Calculated properties

orthorhombic Fe$_2$InB$_2$ [Cmmm, orthorhombic] by HSE (remark: not the ground state) → density of states within about 0.2 eV of the Fermi level 0.152 states/eV per atom, spin polarisation near the Fermi level -9.18 %, largest spin moment on one atom 2.053 μB
Al3Y [Pm-3m], on the lattice of Mg3Y by SCAN → density of states within about 0.2 eV of the Fermi level 0.537 states/eV per atom
trigonal Ga$_3$AlN$_3$P [P3m1, trigonal] by HSE → density of states within about 0.2 eV of the Fermi level 0.030 states/eV per atom
cubic Hg$_3$SbS$_4$ [P$\bar{4}$3m, cubic] by optB88-vdW → density of states within about 0.2 eV of the Fermi level 0.640 states/eV per atom
rhombohedral BaSrZnSi [R3m, rhombohedral] by GGA-PBEsol → density of states within about 0.2 eV of the Fermi level 0.538 states/eV per atom, mean Fermi velocity 2.601 10⁵ m/s, shear modulus (Hill average) 14.83 GPa, Young's modulus (Hill average) 37.25 GPa, elastic constant C11 75.40 GPa, elastic constant C12 11.98 GPa
CsCl-type NiAl, uniaxially strained by -2% along [110] by GGA-PBEsol → density of states within about 0.2 eV of the Fermi level 0.414 states/eV per atom, mean Fermi velocity 6.980 10⁵ m/s, energy relative to the unstrained cell 3.754 meV/atom, uniaxial stress, positive in tension -4.835 GPa
orthorhombic Cu$_2$SnTe$_3$ [Imm2, orthorhombic], (010) plane strained biaxially by +3%, remaining dimensions unchanged by LDA → density of states within about 0.2 eV of the Fermi level 0.186 states/eV per atom, energy relative to the unstrained cell 19.53 meV/atom, mean in-plane stress, positive in tension 3.453 GPa
cubic CdLa$_3$O [Pm$\bar{3}$m, cubic] by OFR2 (remark: doubtful) → density of states within about 0.2 eV of the Fermi level 0.653 states/eV per atom
tetragonal CoAl$_3$ [P4/mmm, tetragonal] by AM05 → density of states within about 0.2 eV of the Fermi level 0.468 states/eV per atom, mean Fermi velocity 5.634 10⁵ m/s
VPd [P4/nmm] by LDA → density of states within about 0.2 eV of the Fermi level 0.980 states/eV per atom
cubic TiCo$_2$Ge [Fm$\bar{3}$m, cubic], -1% equibiaxial strain in (110) by vdW-DF-cx → density of states within about 0.2 eV of the Fermi level 0.722 states/eV per atom, mean Fermi velocity 1.951 10⁵ m/s, spin polarisation near the Fermi level -12.61 %, largest spin moment on one atom 0.826 μB
tetragonal Rh$_2$PdZn$_3$ [P4/mmm, tetragonal] by HSE → density of states within about 0.2 eV of the Fermi level 0.290 states/eV per atom
tetragonal Ti$_4$IrAg [P4/mmm, tetragonal] by LDA → density of states within about 0.2 eV of the Fermi level 0.521 states/eV per atom
monoclinic TaNi$_5$ [C2/m, monoclinic] by r²SCAN → density of states within about 0.2 eV of the Fermi level 0.782 states/eV per atom
rhombohedral YNiO$_3$ [R$\bar{3}$c, rhombohedral], at the lattice parameters of LaNiO$_3$ by GGA-PBEsol → density of states within about 0.2 eV of the Fermi level 0.344 states/eV per atom, spin polarisation near the Fermi level -26.64 %, largest spin moment on one atom 0.488 μB; vs experiment: unstrained YNiO3 (phase not stated): ordered moment = 1.4 μB (for Ni, Ni2+ site, expanded octahedra, neutron diffraction)
tetragonal NbSi$_2$C$_3$ [I$\bar{4}$m2, tetragonal] by AM05 → density of states within about 0.2 eV of the Fermi level 0.441 states/eV per atom
cubic Mg$_2$Sc$_6$O [Fm$\bar{3}$m, cubic] by GGA-PBEsol → density of states within about 0.2 eV of the Fermi level 1.074 states/eV per atom, shear modulus (Hill average) 43.07 GPa, Young's modulus (Hill average) 106.1 GPa, elastic constant C11 102.3 GPa, elastic constant C12 47.49 GPa, elastic constant C44 58.31 GPa
tetragonal Si$_3$C [P$\bar{4}$m2, tetragonal], +1.6% equibiaxial strain in (001) by M06-SX → density of states within about 0.2 eV of the Fermi level 0.029 states/eV per atom
GaIn3As4 [P2/m], at 6 GPa by r²SCAN → density of states within about 0.2 eV of the Fermi level 0.325 states/eV per atom
PtZn3 [P4/mmm] by r²SCAN → density of states within about 0.2 eV of the Fermi level 0.264 states/eV per atom, mean Fermi velocity 9.080 10⁵ m/s, Drude plasma energy (mean over directions) 7.777 eV, Drude plasma energy (in the basal plane) 7.268 eV, Drude plasma energy (along c) 8.707 eV, resistivity times mean free path, ρλ (mean over directions) 9.496 10⁻¹⁶ Ω m²
Hf2ZrIn [P4/mmm] by revTPSS → density of states within about 0.2 eV of the Fermi level 0.872 states/eV per atom, mean Fermi velocity 3.393 10⁵ m/s
tetragonal YNiHgGe$_2$ [I$\bar{4}$m2, tetragonal] by HSE → density of states within about 0.2 eV of the Fermi level 0.188 states/eV per atom
tetragonal MoPt$_2$Co [P4/mmm, tetragonal] by LDA+SOC → density of states within about 0.2 eV of the Fermi level 1.240 states/eV per atom, largest spin moment on one atom 1.763 μB, largest orbital moment on one atom, in size 0.112 μB
HfZrMn4 [F-43m], +0.5% uniaxial strain along [110] by HSE → density of states within about 0.2 eV of the Fermi level 0.679 states/eV per atom, spin polarisation near the Fermi level -39.20 %, largest spin moment on one atom 3.825 μB
orthorhombic Ta$_2$PtPd [Amm2, orthorhombic], at the lattice parameters of Zr$_2$PtPd by optB88-vdW → density of states within about 0.2 eV of the Fermi level 1.296 states/eV per atom, mean Fermi velocity 2.249 10⁵ m/s
orthorhombic Ta$_2$AuAl [Cmm2, orthorhombic] by rSCAN → density of states within about 0.2 eV of the Fermi level 0.475 states/eV per atom, mean Fermi velocity 4.245 10⁵ m/s
tetragonal La$_2$Pd$_2$PBiO$_2$ [P4mm, tetragonal], external pressure of 2.5 GPa by r²SCAN → density of states within about 0.2 eV of the Fermi level 0.447 states/eV per atom
cubic SrLaAgSn [F$\bar{4}$3m, cubic] by HSE → density of states within about 0.2 eV of the Fermi level 0.420 states/eV per atom, mean Fermi velocity 4.196 10⁵ m/s, shear modulus (Hill average) 24.69 GPa, Young's modulus (Hill average) 62.45 GPa, elastic constant C11 72.55 GPa, elastic constant C12 30.08 GPa
trigonal ReS₃TeV [P3m1, #156], lattice parameters set to MoReS₃Te values by r2SCAN+D3(BJ) → density of states within about 0.2 eV of the Fermi level 0.520 states/eV per atom, spin polarisation near the Fermi level -33.10 %, largest spin moment on one atom 0.842 μB
tetragonal ZnPd$_5$Al$_4$ [P4/mmm, tetragonal] by r2SCAN+rVV10 → density of states within about 0.2 eV of the Fermi level 0.308 states/eV per atom
tetragonal Mo$_4$Ru [I4/m, tetragonal] by rev-vdW-DF2 → density of states within about 0.2 eV of the Fermi level 0.982 states/eV per atom
D03 Mn$_3$Si by GGA-PBEsol (remark: doubtful) → density of states within about 0.2 eV of the Fermi level 0.989 states/eV per atom, mean Fermi velocity 1.825 10⁵ m/s, spin polarisation near the Fermi level 72.38 %, largest spin moment on one atom 2.208 μB; vs experiment: ordered moment = 0.19 μB (single crystal, for Mn, single-crystal neutron diffraction)